| crystal | space group | theory | formation energy [eV/atom] | experimental value |
|---|---|---|---|---|
| MnO | R-3m | GGA-PBE | -1.25 | MnO (Fm-3m): formation enthalpy = -385 kJ/mol (298 K) |
| MnF4 (manganese tetrafluoride) | I4_1/a, tetragonal | r²SCAN | -2.57 | MnF4 (phase not stated): formation enthalpy = -2.297 eV/atom (298 K) |
| γ-germanium telluride | - | HSEsol | -0.05 | GeTe (R3m): formation enthalpy = -7.8 kcal/mol (298 K) |
| BaBeI4 | P4/nbm, tetragonal | r²SCAN+rVV10 | -1.33 | - |
| MnReBr2Cl4 | C2 | r²SCAN+U | -1.03 | - |
| BrRb5Te2 | R3m, rhombohedral | r²SCAN | -1.37 | - |
| anti-Ruddlesden-Popper Ba4Bi2O | - | r²SCAN | -1.70 | - |
| Ca3Au4Ga4 | Immm | r²SCAN | -0.61 | - |
| WC-type osmium monoboride | - | GGA-PBE | -0.23 | - |
| KSbSn | P6_3mc, hexagonal | rev-vdW-DF2 | -0.37 | - |
| CuCr2S4 (copper thiochromite) | P2_1/c, monoclinic | GGA-PBE | -0.24 | - |
| Rb3Rh | Fm-3m, cubic | r²SCANh | 0.63 | - |
| CsS2V | I-42d, tetragonal | GGA-PBE | -1.02 | - |
| Ru3SiTa | Cmcm, orthorhombic | GGA-PBE | -0.29 | - |
| Tl2Te (thallium(I) telluride) | P-3m1, trigonal | r²SCAN+rVV10 | -0.32 | Tl2Te (C2/c): formation enthalpy = -19.2 kcal/mol (298 K) |
| Cl8F55ISn16 | Pm, monoclinic | r²SCAN+rVV10 | -2.44 | - |
| Cu2NaSb2 | P4/nmm, tetragonal | r²SCAN+rVV10 | -0.11 | - |
| AgCuO2 | R3, rhombohedral | r²SCAN | -0.43 | - |
| GeHf2Ir | Cm, monoclinic | r²SCAN | -0.90 | - |
| B2GaTa5 | I4/mcm, tetragonal | GGA-PBE | -0.51 | - |
| BaLa2O6Th | P-3m1, trigonal | r²SCAN | -3.65 | - |
| Al2CoNa3O6 | C2/m, monoclinic | r²SCAN | -2.39 | - |
| BeMg2P2 | I-42d, tetragonal | HSE | -0.62 | - |
| AlHSnSr | P4/nmm, tetragonal | r²SCAN | -0.48 | - |